First-principles data

crystal, symmetry, case, theory, mean atomic volume [Å³/atom], experiment
2H-tin(IV) sulfide, P-3m1, -1% (0001) biaxial strain, r2SCAN+D3(BJ), 22.6, -
rock-salt LuS, Fm-3m, -, WC, 18.8, volume 19.12 Å³/atom (diffraction)
cubic BaF2, Fm-3m, -, PET-OMAD-S (machine-learned potential), 19.5, volume 19.86 Å³/atom (diffraction)
CaZnSe2, P3m1, -, rSCAN, 28.6, -
zincblende zinc(II) sulfide, F-43m, under uniaxial strain of -1% in the [111] direction, PET-MAD-S 1.6 (machine-learned potential), 19.5, unstrained ZnS (F-43m): volume 20.51 Å³/atom (diffraction)
zincblende silicon carbide, -, under an applied pressure of 4 GPa, PBEsol, 10.2, SiC (F-43m) at ambient pressure: volume 10.35 Å³/atom (diffraction)
α-tin, Fd-3m, -3% (001) biaxial strain, GFN1-xTB (tight binding), 33.7, unstrained Sn (Fd-3m): volume 34.19 Å³/atom (diffraction)
Ca3Ga3SnGe2H3, R3, -, PBEsol, 17.9, -